PBE+D3(BJ) gives Cd4S3Se (space group P3m1) (remark: doubtful: it includes the strain energy of another functional's geometry) a formation energy of -0.63 eV/atom.

DFT-PBEsol predicts that VNbLu2O8 (space group I-4) (remark: doubtful) has a formation energy of -3.10 eV/atom.

DFT-PBEsol predicts that ZrGe3O8 (space group Cm) has a formation energy of -2.11 eV/atom.

DFT-PBE predicts that wurtzite SiGe has a formation energy of 0.05 eV/atom.

DFT (LDA) predicts that NbHf2TiSe8 (space group Cmm2) (remark: doubtful: it includes the strain energy of another functional's geometry) has a formation energy of -0.98 eV/atom.

DFT-PBEsol gives Al6Cu5Ag (space group Pmmm) a formation energy of -0.14 eV/atom.

PET-OMat-S (machine-learned potential) predicts that Bi2Sn2Ni3 (space group C2/m) has a formation energy of -0.07 eV/atom.

SCAN gives AgInTe2 (silver indium ditelluride) (space group R-3m) (remark: doubtful: it includes the strain energy of another functional's geometry) a formation energy of -0.20 eV/atom. Experimentally, AgInTe2 (I-42d) has a formation enthalpy of -123 kJ/mol.

DFT-PBEsol gives PbRuFe2 (space group Fm-3m) a formation energy of 0.55 eV/atom.

DFT-PBEsol predicts that RbSr2AsBr2 (space group P-6m2) has a formation energy of -1.62 eV/atom.

DFT-PBEsol gives MnP-type platinum monosilicide a formation energy of -0.73 eV/atom. When it is measured, the formation enthalpy is -120 kJ/mol, or -0.62 eV/atom (298.15 K).

WC gives PbBi2Ca (space group P4/mmm) a formation energy of -0.43 eV/atom.

r2SCAN+D3(BJ)+SOC predicts that Th5Sb3 (space group P6_3/mcm) (remark: doubtful: it includes the strain energy of another functional's geometry) has a formation energy of -0.80 eV/atom.

DFT-PBE gives NiCo3Fe4 (space group Cmmm) a formation energy of -0.03 eV/atom.

DFT-PBE gives Hg2Mg2SeTe3 (space group Cm) a formation energy of -0.56 eV/atom.

DFT (LDA) gives Al2SeS (space group P3m1) (remark: doubtful: it includes the strain energy of another functional's geometry) a formation energy of -0.84 eV/atom.

DFT (r2SCAN) gives Bi4MnTiCa2 (space group P-4m2) (remark: doubtful: it includes the strain energy of another functional's geometry) a formation energy of -0.47 eV/atom.

DFT-PBEsol predicts that Ni3Co3Mn2 (space group Pmm2) has a formation energy of 0.00 eV/atom.

WC gives Zr8C3N5 (space group C2/m) (C2/m configuration, 29% heteroatomic pairs) (remark: doubtful: it includes the strain energy of another functional's geometry) a formation energy of -1.77 eV/atom.

PBE+D3(BJ) predicts that AsSb3Se2Te4 (space group R3m) has a formation energy of -0.11 eV/atom.

RPBE predicts that ZrHfSiGe (space group Pm) has a formation energy of -0.75 eV/atom.

DFT-PBE gives Sc3BBi (space group Pm-3m) a formation energy of -0.60 eV/atom.

r2SCAN+rVV10 predicts that AlAg (space group P-6m2) (remark: doubtful: it includes the strain energy of another functional's geometry) has a formation energy of -0.02 eV/atom.

MACE-MPA-0+D3(BJ) (machine-learned potential) gives AuCsO (space group Cmcm) a formation energy of -0.84 eV/atom.

DFT (r2SCAN) gives WTiO5 (space group Amm2) a formation energy of -2.62 eV/atom.

DFT-PBE gives Al2CS (space group R3m) a formation energy of -0.47 eV/atom.

revPBE predicts that ZnMg3O4 (space group Cmmm) (remark: doubtful: it includes the strain energy of another functional's geometry) has a formation energy of -2.17 eV/atom.

RPBE predicts that SnGeSi4N8 (space group Pm) (remark: doubtful: it includes the strain energy of another functional's geometry) has a formation energy of -0.36 eV/atom.

DFT-PBE predicts that PbSi11 (space group Cm) has a formation energy of 0.12 eV/atom.

PET-OMat-S (machine-learned potential) gives TiNbTaN3 (space group P-62c) a formation energy of -1.29 eV/atom.

DFT-PBE predicts that MoWS4 (space group P-3m1) (remark: doubtful: it includes the strain energy of another functional's geometry) has a formation energy of -0.85 eV/atom.

DFT-PBE gives ZrLi8O6 (space group R-3) (remark: doubtful: it includes the strain energy of another functional's geometry) a formation energy of -2.18 eV/atom. Experiment gives ZrLi8O6 (R-3) a formation enthalpy of -3564.8 kJ/mol (298 K).